According to r2SCAN, SiS<sub>2</sub> (space group P2<sub>1</sub>/c) (remark: doubtful: it includes the strain energy of another functional's geometry) has an E<sub>f</sub> of -0.77 eV per atom. When SiS2 (Ibam) is measured, the formation enthalpy is -250 kJ/mol, or -0.88 eV/atom (298 K, thermochemical tables). At the r2SCAN level, AlSr<sub>2</sub>AsO<sub>6</sub> (space group Fm-3m) (uniaxial [111] strain of -1%) (remark: without LO-TO splitting) shows an ω<sub>max</sub>(Γ) of 809 cm-1. At the DD-r²SCANH level, Al<sub>2</sub>GaN<sub>3</sub> (space group Imm2) ((001) in-plane biaxial strain of +2%, no out-of-plane cell relaxation) shows a computed min. direct gap of 4.938 eV. In the lab, Al2GaN3 (alloy, P63mc) shows a band gap of 4.87 eV (film, optical transmittance and reflectance). According to PBEsol+D3(BJ), SnCdLi<sub>2</sub>Br<sub>6</sub> (space group R3) has a computed VBM–CBM gap of 2.40 eV.